Calculated properties

rock-salt silver chloride (Fm-3m), under biaxial strain of +1% in the (001) plane / PBE / calculated VBM–CBM gap: 0.86 eV; vs expt.: unstrained AgCl (rock salt, Fm-3m): band gap 3.25 eV (indirect)
TaNb₄CN₄ (Amm2) / r²SCAN / calculated VBM–CBM gap: 0.00 eV
In₃GaSe₂S₂ (P3m1), at 3 gigapascals / PBEsol+D3(BJ)+SOC / calculated VBM–CBM gap: 0.56 eV
Ag₂TaNbO₆ (R3), under biaxial strain of +2% in the (0001) plane / PBEsol / calculated VBM–CBM gap: 1.83 eV
yttrium niobate (YNbO₄) (P2/c), relaxed from P2/c / LAK / calculated VBM–CBM gap: 3.91 eV; vs expt.: YNbO4 (C2/c): band gap 4.1 eV (powder, absorption edge and luminescence excitation)
Al4SbAs3 (P-43m), +1.5% biaxial strain in the (001) plane / r²SCAN / calculated VBM–CBM gap: 1.01 eV
GeSb₂SeTe₃, ultrathin sheet, +1% uniaxial strain along the shortest lattice vector, other dimensions fixed / HSE06 (remark: doubtful: the step to a band edge, which was taken from another method's bands, may not hold here) / calculated VBM–CBM gap: 0.52 eV
L12 VPt₃, under biaxial strain of -1.5% in the (111) plane / WC / calculated VBM–CBM gap: 0.00 eV
CaPbZr₂O₆ (I-42m), lattice fixed to that of SrPbZr₂O₆ / HSEsol / calculated VBM–CBM gap: 4.37 eV
rock-salt cesium chloride (Fm-3m), uniaxially strained by +0.5% along [111] / GW (G0W0@PBE) / calculated VBM–CBM gap: 7.58 eV; vs expt.: unstrained CsCl (Pm-3m): band gap 8.3 eV
Mg2AsCl (R3m), +0.75% uniaxial strain along [0001] / HSEsol / calculated VBM–CBM gap: 0.54 eV
InGaO₃ (Cm) / HSE06@PBE / calculated VBM–CBM gap: 2.51 eV; vs expt.: InGaO3 (β-Ga2O3 type, C2/m): band gap 3.3 eV (approximate)
Cs₂Sr₂Cl₃Br₃ (P-4m2) / PBE+D3 / calculated VBM–CBM gap: 4.50 eV
Mg3Zn3Al4N8 (C2), -1.5% uniaxial strain along [010] / HSE06@PBE / calculated VBM–CBM gap: 3.23 eV
zinc-blende cadmium oxide / PBE / calculated VBM–CBM gap: 0.00 eV; vs expt.: CdO (phase not stated): band gap 0.84 eV (indirect)
silver (Ag) (P6/mmm) / PBEsol / calculated VBM–CBM gap: 0.00 eV; vs expt.: Ag (Fm-3m): band gap 0 eV (a metal, no gap)